DFT results

Sc2SSeH2 (space group P-3m1, no. 164) | GGA-PBEsol (remark: doubtful) | mean electronic dielectric constant ε∞ 12.04 | n_avg (long-wavelength limit, mean over directions) 3.470
HfAuMg2 (space group F-43m, no. 216) | LDA | DOS within ~0.2 eV of EF 0.455 states/eV per atom
BaSrCaB2O6 (space group Cm) | HSEsol (remark: doubtful: it includes the strain energy of another functional's geometry) | mixing energy relative to Ba2CaB2O6 and Sr2CaB2O6 in the C2/m structure 8.820 meV/atom
CaAgIn5 (space group P4/mmm, no. 123) | optPBE-vdW | formation energy -0.19 eV atom⁻¹
PtPdS4 (space group P21/c), on the lattice of PtPdSe4 | r2SCAN+rVV10 | DOS within ~0.4 eV of EF 0.132 states/eV per atom
Pb2AlTaO6 (space group Fm-3m, no. 225) | LDA | computed VBM–CBM gap 2.63 eV
V2CuSi (space group P4/mmm, no. 123) | GGA-PBEsol | DOS within ~0.2 eV of EF 0.563 states/eV per atom | arithmetic mean of the Voigt and Reuss shear moduli 50.96 GPa | isotropic Young's modulus in the Voigt–Reuss–Hill (VRH) scheme 140.9 GPa | elastic stiffness coefficient c11 219.7 GPa | elastic stiffness coefficient c12 218.6 GPa | elastic stiffness coefficient c13 148.6 GPa
BSeCl (space group Amm2, no. 38), ε_[010] = +1%, uniaxial | r2SCAN+D3(BJ) | computed VBM–CBM gap 2.28 eV
Ti3Cu2 (space group I4/mmm) | r²SCAN (remark: doubtful) | unscreened plasma frequency along c 2.989 eV
NbRhCo2Ni2 (space group Imm2, no. 44) | PBEsol+SOC | DOS within ~0.4 eV of EF 1.345 states/eV per atom | largest atomic spin magnetic moment 1.282 μB | maximum magnitude of the site-projected orbital moment 0.066 μB
Mg4IrCu3 (space group P4/mmm, no. 123) | r2SCAN+SOC | mean atomic volume 15.0 A^3/atom
potassium metaphosphate (space group R3m, no. 160) | SevenNet-0 (machine-learned potential) | mean atomic volume 18.6 A^3/atom [experiment: KPO3 (Pnma): volume = 17.11 Å³/atom (diffraction)]